First-principles data

- S2 Si1 [P1̄, no. 2]: the learned potential PET-MAD, at its own relaxed structure and not DFT's MLIP-relaxed volume 26.69 Å3/atom, MLFF-predicted E_form after MLFF relaxation -0.731 eV atom⁻¹, ML-potential decomposition energy (negative if stable, all structures relaxed with the same potential) 28 meV atom⁻¹ [experiment: S2 Si1 (I-42d): volume 21.34 Å³/atom (diffraction); S2 Si1 (Ibam): formation enthalpy -250.6 kJ/mol (298 K)]
- Cu3 F4 Sr1 [P2/c, no. 13]: the learned potential PET-MAD, at its own relaxed structure and not DFT's MLIP-relaxed volume 13.85 Å3/atom, MLFF-predicted E_form after MLFF relaxation -2.081 eV atom⁻¹, ML-potential decomposition energy (negative if stable, all structures relaxed with the same potential) 158 meV atom⁻¹
- B2 S6 Sr3 [C2/c, no. 15]: the learned potential PET-MAD, at its own relaxed structure and not DFT's MLIP-relaxed volume 23.62 Å3/atom, MLFF-predicted E_form after MLFF relaxation -1.601 eV atom⁻¹, ML-potential decomposition energy (negative if stable, all structures relaxed with the same potential) 25 meV atom⁻¹ [experiment: volume 23.05 Å³/atom (diffraction)]
- Ag2Se [P1]: the learned potential PET-MAD, at its own relaxed structure and not DFT's MLIP-relaxed volume 21.08 Å3/atom, MLFF-predicted E_form after MLFF relaxation -0.082 eV atom⁻¹, ML-potential decomposition energy (negative if stable, all structures relaxed with the same potential) 49 meV atom⁻¹ [experiment: Ag2Se (P212121): volume 19.86 Å³/atom (290 K, diffraction), formation enthalpy -38 kJ/mol (298 K)]
- Ba2 S5 Y2 [Pnma, no. 62]: the learned potential PET-MAD, at its own relaxed structure and not DFT's MLIP-relaxed volume 28.28 Å3/atom, MLFF-predicted E_form after MLFF relaxation -2.315 eV atom⁻¹, ML-potential decomposition energy (negative if stable, all structures relaxed with the same potential) 184 meV atom⁻¹
- Sn21 Ti8 Zn12 [P4̄, no. 81]: the learned potential PET-MAD, at its own relaxed structure and not DFT's MLIP-relaxed volume 23.88 Å3/atom, MLFF-predicted E_form after MLFF relaxation -0.020 eV atom⁻¹, ML-potential decomposition energy (negative if stable, all structures relaxed with the same potential) 160 meV atom⁻¹
- O11 Ru2 Y4 [P2, no. 3]: the learned potential PET-MAD, at its own relaxed structure and not DFT's MLIP-relaxed volume 12.89 Å3/atom, MLFF-predicted E_form after MLFF relaxation -2.568 eV atom⁻¹, ML-potential decomposition energy (negative if stable, all structures relaxed with the same potential) 174 meV atom⁻¹
- Ru1 Si2 [C2/m, no. 12]: the learned potential PET-MAD, at its own relaxed structure and not DFT's MLIP-relaxed volume 13.86 Å3/atom, MLFF-predicted E_form after MLFF relaxation -0.507 eV atom⁻¹, ML-potential decomposition energy (negative if stable, all structures relaxed with the same potential) 45 meV atom⁻¹ [experiment: Ru1 Si2 (phase not stated): formation enthalpy -16 kcal/mol (298 K)]
- La2 Pt1 Se4 [P2₁/c, no. 14]: the learned potential PET-MAD, at its own relaxed structure and not DFT's MLIP-relaxed volume 25.72 Å3/atom, MLFF-predicted E_form after MLFF relaxation -1.762 eV atom⁻¹, ML-potential decomposition energy (negative if stable, all structures relaxed with the same potential) 25 meV atom⁻¹
- Al1 As3 Ni3 [P6₃mc, no. 186]: the learned potential PET-OMATPES, at its own relaxed structure and not DFT's MLIP-relaxed volume 14.89 Å3/atom, MLFF-predicted E_form after MLFF relaxation -0.137 eV atom⁻¹, ML-potential decomposition energy (negative if stable, all structures relaxed with the same potential) 269 meV atom⁻¹
- In1 Pd3 Si2 [P6/mmm, no. 191]: the learned potential PET-MAD, at its own relaxed structure and not DFT's MLIP-relaxed volume 17.28 Å3/atom, MLFF-predicted E_form after MLFF relaxation -0.422 eV atom⁻¹, ML-potential decomposition energy (negative if stable, all structures relaxed with the same potential) 141 meV atom⁻¹
- Si1 V1 [P2₁3, no. 198]: the learned potential PET-OMATPES, at its own relaxed structure and not DFT's MLIP-relaxed volume 13.15 Å3/atom, MLFF-predicted E_form after MLFF relaxation -0.425 eV atom⁻¹, ML-potential decomposition energy (negative if stable, all structures relaxed with the same potential) 125 meV atom⁻¹